According to DFT-PBEsol, ordered In0.5Al0.5N (space group R-3m) has a volume of 10.4 Å³/atom.
Experiment gives CoFe (Pm-3m) a volume of 11.66 Å³/atom (diffraction). At the EAM (force field) level, CoFe (space group R-3m) shows a volume of 11.3 Å³/atom.
At the PET-MAD-S 1.6 (machine-learned potential) level, GaSb2PAs2 (space group I-4m2) shows a volume of 28.2 Å³/atom.
In the lab, MnSe (P63mc) shows a volume of 24.70 Å³/atom (diffraction). At the DFT (LDA) level, NiAs-type MnSe shows a volume of 17.3 Å³/atom.
At the DFT-PBE level, WMo (space group Cmmm) shows a volume of 15.9 Å³/atom.
At the PBE+D3(BJ) level, HfSSe (space group P3m1) (remark: doubtful) shows a volume of 22.9 Å³/atom.
At the DFT-PBE level, SnGe6Pb (space group Pm) shows a volume of 27.7 Å³/atom.
At the DFT (LDA) level, InScZnO4 (space group R3m) (+2% biaxial strain in the (0001) plane) shows a volume of 12.5 Å³/atom.